Experiment gives unstrained SnS2 (P-3m1) a static permittivity of 17.8 (in the basal plane, infrared reflectivity). r2SCAN+D3(BJ) predicts that SnS2 in Fd-3m, No. 227 (+5.4% shear strain between [001] and [110]) has an εs of 12.5.

Experimentally, unstrained CaO (Fm-3m) has a static permittivity of 11.8 (ceramic, at 1 MHz). DFT (LDA) gives rock-salt CaO (+1.6% uniaxial strain along [110]) an εs of 15.3.

DFT (PBEsol) predicts that Cs2Ac2SeS3 in Pm, No. 6 has an εs of 12.4.

DFT (r2SCAN) predicts that GaPO2Se2 in P1, No. 1 has an εs of 7.1.

DFT (r2SCAN) gives Sr2Hf3S8 in C2/m, No. 12 (at 4 GPa) an εs of 16.4.

DFT (r2SCAN) gives Zn3SSeTe in Cm, No. 8 an εs of 9.8.

DFT (PBEsol) predicts that Sn2HfGeN4 in Cm, No. 8 has an εs of 22.9.

DFT (r2SCAN) predicts that beta-RbCuC2 has an εs of 6.6.

DFT (r2SCAN) predicts that B5As2P3 in R3m, No. 160 has an εs of 9.0.

DFT (PBEsol) predicts that FrAuSe in Cmcm has an εs of 8.9.

r2SCAN+D3(BJ) predicts that AgZnPO4 in I-4, No. 82 (+0.8% biaxial strain in the (001) plane) has an εs of 6.7.

DFT (PBEsol) predicts that CaB2HfO6 in R-3c, No. 167 (-1.2% biaxial strain in the (0001) plane) has an εs of 11.1.

DFT (PBEsol) predicts that LiScAuAl in F-43m, No. 216 has an εs of 24.6.

DFT (PBEsol) predicts that Ba2ScO3F in P4/nmm, No. 129 has an εs of 20.1.

DFT (r2SCAN) gives ordered MgSe0.25Te0.75 in I-42m, No. 121 (+1.6% biaxial strain in the (001) plane, other dimensions held) an εs of 7.4.

In experiments on Li2O (Fm-3m), the static permittivity is 8.06 (by infrared reflectivity, on a single crystal). DFT (r2SCAN) gives Li2O in P42/mnm (-3.6% biaxial strain in the (110) plane) an εs of 6.9.